DFT results

According to HSE, cubic potassium niobate has a formation enthalpy of -2.64 eV/atom. As measured, KNbO3 (orthorhombic perovskite, Amm2) has a formation enthalpy of -1336 kJ/mol, or -2.769 eV/atom (powder, 298 K, oxide melt solution calorimetry with thermochemical cycle).
According to SevenNet-0 (machine-learned potential), intermetallic CaAuBi in No. 186 has a formation enthalpy of -0.71 eV/atom.
According to SOGGA, Na4SiGeO6 in No. 8 (periodic 1/1 multilayer) has a formation enthalpy of -2.08 eV/atom.
According to GGA-PBEsol, Co4Pt2Al3Ga3 in Pmmm (1 + 1 superlattice) has a formation enthalpy of -0.56 eV/atom.
According to GGA-PBEsol, TiMoCu in P4/nmm has a formation enthalpy of -0.17 eV/atom.
According to optPBE-vdW, intermetallic WPtRhCo in No. 40 (periodic 1/1 multilayer) (remark: doubtful: it includes the strain energy of another functional's geometry) has a formation enthalpy of -0.18 eV/atom.
At the r2SCAN+SOC level, TaNb2In in P2/c (2 + 2 superlattice) (remark: doubtful: it includes the strain energy of another functional's geometry) shows a formation enthalpy of 0.17 eV/atom.
At the HSE level, Rb2LaReN4 in I-4 shows a formation enthalpy of -0.57 eV/atom.
At the AM05 level, Zn2Mg2S2SeTe in No. 6 (periodic 2/2 multilayer) shows a formation enthalpy of -0.84 eV/atom.
According to r²SCAN, Ni2Rh4Sc2BC in No. 123 (periodic 1/1 multilayer) has a formation enthalpy of -0.60 eV/atom.
At the SevenNet-0 (machine-learned potential) level, SrCaPb in Pnma shows a formation enthalpy of -0.59 eV/atom.
At the r²SCAN level, the calcium zinc bismuth hydride CaZnBiH in No. 156 shows a formation enthalpy of -0.52 eV/atom.